Simulation summary

PET-OMat-S (machine-learned potential) gives tetragonal AgCuZn₂ (space group I4̄m2) a lowest optical phonon at the zone centre (negative if imaginary) of 97.35 cm⁻¹.
vdW-DF2 predicts that tetragonal ordered AlAs₀.₂₅Sb₀.₇₅ (space group I4̄2m) has a lowest optical phonon at the zone centre (negative if imaginary) of 75.28 cm⁻¹.
HSE gives tetragonal Hf₂WIn (space group P4/mmm) a lowest optical phonon at the zone centre (negative if imaginary) of 93.06 cm⁻¹.
r2SCAN+D3(BJ) gives AgNCO (space group P21/m) (-1.5% uniaxial strain along [100]) a lowest optical phonon at the zone centre (negative if imaginary) of 31.12 cm⁻¹.
GGA-PBEsol predicts that tetragonal Ca₄AsTe₂Cl (space group I4/mmm) has a lowest optical phonon at the zone centre (negative if imaginary) of 42.82 cm⁻¹, a mean electronic relative permittivity of 6.538 and a long-wavelength refractive index (mean over directions) of 2.557.
r²SCAN predicts that trigonal GaAlBP₃ (space group P3m1) (pressure: 16 GPa) has a lowest optical phonon at the zone centre (negative if imaginary) of 72.24 cm⁻¹, a mean lattice thermal conductivity at 300 K of 45.12 W/(m K), a lattice thermal conductivity across the c axis at 300 K of 53.45 W/(m K), a lattice thermal conductivity along the c axis at 300 K of 28.46 W/(m K) and a mean lattice thermal conductivity at 300 K with a single isotope of each element of 46.78 W/(m K).
GGA-PBEsol gives rhombohedral ordered Sc₀.₂₅Ga₀.₅Al₀.₂₅N (space group R3̄m) a lowest optical phonon at the zone centre (negative if imaginary) of 109.6 cm⁻¹, a mean electronic relative permittivity of 7.886, a long-wavelength refractive index (mean over directions) of 2.808 and a birefringence (extraordinary less ordinary index) of -0.049.
GGA-PBEsol predicts that Zr2MoAu (space group P4/mmm) (+2.25% shear strain between [100] and [001]) (remark: doubtful: differences from other cells or methods may come from unequal k-meshes, smearings or other settings) has a lowest optical phonon at the zone centre (negative if imaginary) of 106.8 cm⁻¹.
r²SCAN gives 2H-cuprous aluminate (biaxial ε∥ = -1.2%, (112̄0) plane) a lowest optical phonon at the zone centre (negative if imaginary) of 69.89 cm⁻¹, a mean electronic relative permittivity of 5.265 and a long-wavelength refractive index (mean over directions) of 2.295. Experiment gives unstrained CuAlO2 (R-3m) an electronic permittivity of 5.1 (single crystal, in the basal plane, fit to refractive-index dispersion from interference fringes).
PET-OMat-S (machine-learned potential) predicts that trigonal MgLaCu₂P₂ (space group P3̄m1) has a lowest optical phonon at the zone centre (negative if imaginary) of 107.8 cm⁻¹.
GAM predicts that Ba2AuBi (space group Fm-3m) has a lowest optical phonon at the zone centre (negative if imaginary) of 41.69 cm⁻¹.
GGA-PBEsol gives monoclinic ordered CuBS₁.₅Se₀.₅ (space group C2) (biaxial ε∥ = +2%, (001) plane) a lowest optical phonon at the zone centre (negative if imaginary) of 91.97 cm⁻¹, a mean electronic relative permittivity of 9.011 and a long-wavelength refractive index (mean over directions) of 3.002.